{"formula": "orthorhombic Sn2PbSiO8", "sg": "Cmm2, #35", "xc": "r²SCAN", "energy of formation [eV/atom]": -1.79}
{"formula": "Rb4I3BrF4", "sg": "Amm2", "xc": "GGA-PBEsol", "static permittivity": 9.3}
{"formula": "orthorhombic NaIn2I3", "sg": "Immm, #71", "case": "-4.5% biaxial strain in the (010) plane", "xc": "DFT-LDA", "volume [Å³/atom]": 32.6}
{"formula": "monoclinic Pt4Au", "sg": "C2/m, #12", "xc": "optB88-vdW", "volume [Å³/atom]": 16.2}
{"formula": "monoclinic ordered Ga0.25Al0.75P0.25As0.75", "sg": "Cm, #8", "case": "-1% biaxial strain in the (010) plane", "xc": "r²SCAN", "energy relative to the unstrained cell [meV/atom]": 2.360, "mean in-plane stress, positive in tension [GPa]": -1.715}
{"formula": "Pt7Al", "sg": "Fm-3m", "xc": "r2SCAN+rVV10", "remark": "doubtful", "density of states within about 0.2 eV of the Fermi level [states/eV per atom]": 1.041}
{"formula": "Bi3SbSe3Te3", "sg": "R3m", "xc": "optPBE-vdW", "energy of formation [eV/atom]": -0.29}
{"formula": "tetragonal PbZn3O4", "sg": "P-4m2, #115", "xc": "vdW-DF2", "volume [Å³/atom]": 15.2}
{"formula": "VO2(R)", "case": "+1.5% biaxial strain in the (110) plane", "xc": "r²SCAN", "volume [Å³/atom]": 10.0, "expt.": "unstrained VO2 (P42/mnm): volume = 9.77 Å³/atom (diffraction)"}
{"formula": "orthorhombic Pd2GeSb", "sg": "Pmc2_1, #26", "xc": "GGA-PBEsol", "energy of formation [eV/atom]": -0.42}
{"formula": "tetragonal Ti4MoPd3", "sg": "P4/mmm, #123", "xc": "HSE", "energy of formation [eV/atom]": -0.49}
{"formula": "rock-salt TiC", "sg": "Fm-3m", "xc": "DFT-LDA", "volume [Å³/atom]": 9.7, "expt.": "volume = 10.13 Å³/atom (diffraction)"}